Computed values

* MgNiC (P6_222): GGA-PBE energy of formation 0.31 eV/atom
* In3CrMn2O9 (Cmcm): PBE+U energy of formation -2.01 eV/atom
* Sr2TiNbO6 (P4/mmm): GGA-PBE energy of formation -3.00 eV/atom
* Lu2GaAlS5O (Cm): r²SCAN (remark: doubtful: it includes the strain energy of another functional's geometry) energy of formation -1.78 eV/atom
* ordered Ba0.5Sr0.5HfO3 (Amm2): r²SCAN (remark: doubtful: it includes the strain energy of another functional's geometry) energy of formation -3.57 eV/atom
* TaWMo3N5 (P3m1): PET-OMAD-S (machine-learned potential) energy of formation -0.65 eV/atom
* PbSi7 (Pm): GGA-PBEsol energy of formation 0.18 eV/atom
* rutile tin(IV) oxide (P4_2/mnm): PBE+D3(BJ) energy of formation -1.55 eV/atom; vs experiment: formation enthalpy -580.7 kJ/mol (tetragonal, 298 K)
* Lu6V6Cu16Al (I4/mmm): GGA-PBE energy of formation -0.04 eV/atom
* TiNb2MoN4 (P3m1): GGA-PBEsol energy of formation -1.46 eV/atom
* NbSe2 (niobium(IV) selenide) (P6_3/mmc): DFT-LDA energy of formation -0.92 eV/atom
* Pb2YInSe5 (Cmc21): WC (remark: doubtful: it includes the strain energy of another functional's geometry) energy of formation -0.90 eV/atom
* YSc2AlN4 (Pmm2): DFT-LDA (remark: doubtful: it includes the strain energy of another functional's geometry) energy of formation -1.91 eV/atom
* Ti2WGe6 (C222): r²SCAN energy of formation -0.23 eV/atom
* ordered ZnSn0.25Ge0.25Si0.5N2 (P1): vdW-DF-cx energy of formation -0.72 eV/atom
* Gd10RuAl3 (P6_3/mmc): PBE+U energy of formation -0.23 eV/atom
* ordered Hf0.5Ti0.5Cr2 (P-3m1): GGA-PBE energy of formation -0.08 eV/atom
* Ni4InBi (P-6m2): SCAN (remark: doubtful: it includes the strain energy of another functional's geometry) energy of formation 0.16 eV/atom
* ordered W0.5Mo0.5O3 (Imma): AM05 (remark: doubtful: it includes the strain energy of another functional's geometry) energy of formation -2.04 eV/atom
* ordered WSe1.25Te0.75 (Pm): MS2 (remark: doubtful: it includes the strain energy of another functional's geometry) energy of formation -0.36 eV/atom
* ordered InTe0.25Se0.5S0.25 (P3m1): PBEsol+D3(BJ) energy of formation -0.40 eV/atom
* PdNiGe2 (Pmn2_1): GGA-PBEsol energy of formation -0.40 eV/atom
* NbP (niobium monophosphide) (I4_1md): GGA-PBE energy of formation -1.05 eV/atom
* CdCl2 (cadmium dichloride) (Pbcn): PET-OMat-S (machine-learned potential) energy of formation -1.24 eV/atom; vs experiment: CdCl2 (C19, R-3m): formation enthalpy -391.5 kJ/mol (298.15 K)
* magnesium aluminium oxide spinel: GGA-PBEsol energy of formation -3.10 eV/atom; vs experiment: formation enthalpy -2299 kJ/mol (298 K, NIST-JANAF thermochemical tables)
* HfSiCSn (R3m): rev-vdW-DF2 energy of formation 0.27 eV/atom
* Ga2AlPAs2 (I-4m2): PBE+D4 energy of formation -0.38 eV/atom
* BaNiAuAl2 (P4/nmm): GGA-PBE energy of formation -0.39 eV/atom
* ScP2S4Br (P4/mmm): PET-MAD-S 1.6 (machine-learned potential) energy of formation -0.56 eV/atom
* In7As6Sb (I-4m2): GGA-PBEsol energy of formation -0.17 eV/atom
* MgZn3O4 (Cm): GGA-PBEsol energy of formation -1.80 eV/atom
* Cu2OSe (P3m1): GGA-PBEsol energy of formation -0.17 eV/atom